[MACE-MPA-0 (machine-learned potential)] Nb3WCN3 in P3m1, (11-20) surface, 7.3 Å film: surface energy = 2.28 J/m2
[hybrid DFT (HSE06)] Cu5 Sb1 in C2/m, (0 1 0) slab, film thickness 3.7 Å (remark: doubtful): work function = 4.06 eV
[DFT (PBEsol)] Al3 Co2 Mn1 in P4/mmm, (1 1 0) slab, film thickness 4.0 Å: mean distance to the nearest neighbour = 2.452 Å, distance between the film's outermost nuclei = 2.317 Å, shortest distance between two atoms = 2.413 Å
[DFT (r2SCAN)] Co1 Cu3 Sc4 in P4/mmm, (1 1 0) slab, film thickness 4.5 Å: magnetic moment = 0.05 μB/atom
[HSEsol] C1 Hf1 Mo1 N1 in P31m, chromium on the molybdenum site (6-fold site), 11.1% Cr-doped: density of states within about 0.4 eV of the Fermi level = 0.303 states/eV per atom
[DFT (PBEsol)] SrAl in R-3m, (11-20) surface, 4.5 Å film: surface energy = 0.70 J/m2
[HSE06+D3(BJ)] ordered HfSnS2.5Se1.5 in Pm, neutral tin-on-sulfur antisite defect (site 2 of 5), 24-atom supercell, elemental reference states (remark: doubtful: it includes the strain energy of another functional's geometry): formation energy = 4.43 eV
[hybrid DFT (HSE06)] C1 N4 Nb1 W4 in P3m1: formation energy = -0.27 eV/atom
[TASK] Al3 As2 Sb1 in Pmn2_1: electron effective mass = 0.32 m_e
[optB88-vdW] C1 Mo2 in Pnnm, (0 1 0) slab, film thickness 5.2 Å: work function = 3.31 eV [experiment: C1 Mo2 (phase not stated): work function = 4.74 eV]
[hybrid DFT (HSE06)] Cu1 O6 Rh1 Sr2, thin film exposing the (100) face, ~10 Å thick, outermost O replaced by S: largest spin moment on one atom = 1.120 μB
[DFT (PBEsol)] AgCuAl4 in P3m1, (11-20) surface, 4.2 Å film (remark: doubtful: the cells may differ in a second way, such as a distortion that only some of them made, so their differences needn't come from the stated change): density of states within about 0.2 eV of the Fermi level = 0.437 states/eV per atom
[DFT (r2SCAN)] Hf1 O8 Ti2 W1 in Cmmm: lattice constant a = 6.615 Å, lattice constant b = 6.697 Å, lattice constant c = 6.050 Å, density = 7.261 g/cm³, mean distance to the nearest neighbour = 1.974 Å, shortest distance between two atoms = 1.959 Å
[mBEEF] B1 NbC, cerium on the niobium site, 1/16 substitution (remark: doubtful: it includes the strain energy of another functional's geometry): substitution energy = 1.66 eV
[rev-vdW-DF2] Bi2 Na1 O6 Ru1 in R3, neutral sodium interstitial, 30-atom supercell, elemental reference states (remark: doubtful: it includes the strain energy of another functional's geometry): formation energy = 0.09 eV
[DFT (PBEsol)] cubic antiperovskite Ca3GeO in Pm-3m: shear modulus (Hill average) = 53.12 GPa, Young's modulus (Hill average) = 124.5 GPa, elastic constant C11 = 135.4 GPa, elastic constant C12 = 27.14 GPa, elastic constant C44 = 52.45 GPa, Poisson's ratio (Hill average) = 0.172
[DD-r2SCANH] Bi2 O1 S2 in Cmme, tellurium on the sulfur site (4-fold site), 1/12 substitution: calculated widest gap near the Fermi level = 1.141 eV, calculated gap between filled and empty levels = 1.141 eV [experiment: undoped Bi2 O1 S2 (tetragonal layered, CeOBiS2 type, P4/nmm): band gap = 0.99 eV (powder, diffuse reflectance)]
[DFT (PBEsol)] Cr1 La2 O6 Zn1 in R-3, neutral vacancy on the chromium sublattice, 40-atom supercell, elemental reference states: formation energy = 6.78 eV
[DFT (PBEsol)] ScIrBi in F-43m, neutral Ar interstitial, 24-atom cell, from the pure elements: formation energy = 3.94 eV
[DFT (r2SCAN)] Sr2AgGa in P21/m, neutral Ga vacancy, 32-atom cell: largest shift of a host atom = 0.131 Å
[DFT (LDA)] Cd1 Cu2 Ge1 S4 in I-42m, (1 0 0) slab, film thickness 13.6 Å (remark: doubtful: it includes the strain energy of another functional's geometry): surface energy = 1.09 J/m2
[rMS-RPBEl] Ge2C in I41/amd, (110) surface, 7.4 Å film (remark: doubtful: it includes the strain energy of another functional's geometry): surface energy = 1.29 J/m2
[TM] Pd4 Pt1 Rh1 in C2/m, (0 0 1) slab, film thickness 12.6 Å: work function = 4.90 eV
[WC] Hg1 In3 P3 S3 Zn2 in Cm (remark: doubtful: it includes the strain energy of another functional's geometry): formation energy = -0.45 eV/atom